First-principles data

* Co$_{8}$WTaTi$_{2}$ (P3m1): EAM (force field) volume per atom 13.0 Å³/atom
* sulvanite Cu3VS4 (P-43m), Sn substituting for V, 1 in 4: PBE substitution energy 4.45 eV
* Rb$_{4}$HCl$_{3}$(110) surface (P4/mmm), film thickness 12.9 Å: HSE06@PBE E$_{vac}$ − E$_{CBM}$ 0.79 eV
* rutile CrO2 (P42/mnm), Al substituting for Cr, 1 in 8: LDA DOS near E$_{F}$ (about ±0.4 eV) 0.389 states/eV per atom, spin polarisation in the vicinity of the Fermi level 99.47 %, cell spin magnetic moment 13 μB, largest local spin magnetic moment μ$_{spin}$ 2.145 μB
* GaB3Sb4 (P-43m): PBEsol volume per atom 20.3 Å³/atom
* stishovite (SiO2) (P42/mnm), (100) surface, 8.5 Å film: optB88-vdW IP 8.85 eV [expt.: SiO2 (amorphous): ionisation energy = 9.4 eV]
* griceite (LiF), neutral F$_{i}$, 32-atom simulation cell: HSE06@PBE calculated largest energy gap near the Fermi level 7.372 eV, calculated energy separation between the highest filled and lowest empty states 3.820 eV, cell spin magnetic moment 1 μB, largest local spin magnetic moment μ$_{spin}$ 0.351 μB [expt.: undoped LiF (Fm-3m): band gap = 14.0 eV]
* CaTiSiO5 (C2/c): PBEsol a-axis length 6.565 angstrom, b lattice parameter 8.682 angstrom, c-axis length 7.041 angstrom
* ThCr2Si2-type BaRu2As2 (I4/mmm), Si substituting for As, 10% Si: r2SCAN DOS near E$_{F}$ (about ±0.4 eV) 0.350 states/eV per atom
* ordered Hf$_{0.75}$Ti$_{0.25}$Se$_{2}$, Sb$_{Se}$ (site 1 of 4) in a sheet, 1-in-24 replacement: PBE work function Φ 5.39 eV
* SnCdO$_{3}$ (C2/m): HSEsol calculated largest energy gap near the Fermi level 2.191 eV, calculated energy separation between the highest filled and lowest empty states 2.191 eV [expt.: SnCdO3 (Pnma): band gap = 3.0 eV (powder)]
* CuCaP (P6$_{3}$/mmc), Zn$_{Cu}$, 1-in-8 replacement: r2SCAN substitution energy 0.67 eV
* kyanite (Al$_{2}$SiO$_{5}$), neutral V$_{Al}$ (site 3 of 4), 32-atom simulation cell: AM05 cell spin magnetic moment 3 μB, largest local spin magnetic moment μ$_{spin}$ 0.502 μB
* hcp Rh (P63/mmc), (0001) surface, 4.4 Å film: PBEsol work function Φ 5.29 eV [expt.: Rh (fcc, Fm-3m): work function = 4.9 eV]
* sinoite (Si$_{2}$N$_{2}$O), (010)-oriented surface, film thickness 11.0 Å: r2SCAN+rVV10 E$_{surf}$ 2.42 J m⁻²
* In$_{3}$NAs$_{2}$ (P3m1), O$_{N}$, 1-in-4 replacement: r2SCAN a-axis length 4.185 angstrom, c-axis length 9.930 angstrom, ⟨d$_{NN}$⟩ (dopant site, 4-fold coordination) 2.537 angstrom, change in average atomic volume 3.361 %
* ordered Ga$_{0.75}$Al$_{0.25}$Sb(11-20) surface (P3m1), film thickness 8.6 Å: PBEsol avg. NN distance r$_{NN}$ 2.628 angstrom, vertical distance between the film's topmost and bottommost nuclei 7.080 angstrom, minimum atomic pair distance r$_{min}$ 2.608 angstrom
* SnHfS$_{2}$Se$_{2}$ (Pm), two-dimensional (2D) nanosheet, 1L: HSE06 (remark: doubtful) work function Φ 6.17 eV
* ScYCaTe$_{2}$Se$_{2}$ (P2/m): PET-OMat-S+D3(BJ) (machine-learned potential) enthalpy of formation -1.64 eV per atom
* SnGeSi$_{4}$(010) surface (Imm2), hydrogen-terminated film, 12.0 Å thick: HSE06@PBE calculated band gap E$_{g}$ 1.04 eV
* ordered Sn$_{1.5}$Si$_{7.5}$Ge$_{8}$Sb (Cm), dopant pair: middle: SevenNet-0 (machine-learned potential) pair binding energy (negative = bound) -0.007 eV
* AlCo(11-20) surface (P-6m2), film thickness 4.1 Å: LDA (remark: doubtful: it includes the strain energy of another functional's geometry) E$_{surf}$ 2.61 J m⁻²
* CdMg$_{2}$K$_{3}$F$_{9}$ (P-3m1): r2SCAN m$_{e}$* 0.63 mₑ
* ordered Hf$_{0.25}$Zr$_{0.75}$O$_{2}$ (Pmm2), neutral V$_{O}$ (site 4 of 6), vs. pure elements, 24 atoms/cell: LDA (remark: doubtful: it includes the strain energy of another functional's geometry) energy of formation 6.66 eV